formula	symmetry	system	theory	result	measured
Fe4GeSi3	R3, #146	-	LDA	ρ_calc 7.304 g/cc; mean nearest-neighbor separation 2.267 Å; unit-cell parameter a 6.235 Å; lattice constant c 7.703 Å; mean Fe-site bond distance (CN = 13) 2.529 Å	-
NbHfO4	I4_1/amd, #141	-	PBE	ρ_calc 8.681 g/cc; mean nearest-neighbor separation 2.178 Å; unit-cell parameter a 5.037 Å; lattice constant c 10.12 Å; mean Nb-site bond distance (CN = 8) 2.175 Å	-
KCuAgI3	Pmm2	-	PBEsol	ρ_calc 5.052 g/cc; mean nearest-neighbor separation 2.833 Å; unit-cell parameter a 4.317 Å; lattice parameter b 4.339 Å; lattice constant c 10.37 Å; mean Cu-site bond distance (CN = 4) 2.595 Å	-
YAl2InN4	Cmmm	-	PBE	ρ_calc 5.622 g/cc; mean nearest-neighbor separation 2.240 Å; unit-cell parameter a 6.375 Å; lattice parameter b 8.989 Å; lattice constant c 3.233 Å; mean In-site bond distance (CN = 6) 2.242 Å	-
ZrHf3S8	P2/m, #10	-	PBE+D3(BJ)	ρ_calc 5.645 g/cc; mean nearest-neighbor separation 2.542 Å; unit-cell parameter a 6.256 Å; lattice parameter b 3.613 Å; lattice constant c 11.49 Å; β (conventional cell) 90.00 deg	-
Sb3N5	Imm2	-	LDA	ρ_calc 7.220 g/cc; mean nearest-neighbor separation 2.037 Å; unit-cell parameter a 3.202 Å; lattice parameter b 12.62 Å; lattice constant c 4.954 Å; average first-shell bond length around the Sb site 2.056 Å	-
Sr2AlTaO6	I4/m	-	PBEsol	ρ_calc 6.764 g/cc; mean nearest-neighbor separation 2.081 Å; unit-cell parameter a 5.500 Å; lattice constant c 7.778 Å; mean Al-site bond distance (CN = 6) 1.909 Å	-
AlNb	P-6m2, #187	-	PBE	ρ_calc 5.740 g/cc; mean nearest-neighbor separation 2.873 Å; unit-cell parameter a 2.939 Å; lattice constant c 4.637 Å; mean Nb-site bond distance (CN = 12) 2.906 Å	-
Ca2SSe	P-6m2, #187	-	PBE	ρ_calc 2.609 g/cc; mean nearest-neighbor separation 2.846 Å; unit-cell parameter a 4.929 Å; lattice constant c 5.784 Å; mean Ca-site bond distance (CN = 4) 2.857 Å	-
Mg5S3Se2	R3m, #160	-	r2SCAN	ρ_calc 2.602 g/cc; mean nearest-neighbor separation 2.476 Å; unit-cell parameter a 4.083 Å; lattice constant c 49.80 Å; mean Mg-site bond distance (CN = 4) 2.498 Å	-
NbNaSe2	P6_3/mmc, #194	-	PBEsol	ρ_calc 5.696 g/cc; mean nearest-neighbor separation 2.684 Å; unit-cell parameter a 3.518 Å; lattice constant c 14.89 Å; mean Se-site bond distance (CN = 7) 2.833 Å	a = 3.476, c = 15.366 Å (diffraction)
SnMg4SiO8	F-43m, #216	-0.8% biaxial strain in the (001) plane	PBEsol	ρ_calc 4.271 g/cc; mean nearest-neighbor separation 1.869 Å; shortest Si nearest-neighbour distance 1.695 Å; longest Si–X distance (X = first-shell neighbor) 1.695 Å; out-of-plane strain normal to (001) 0.777 %	-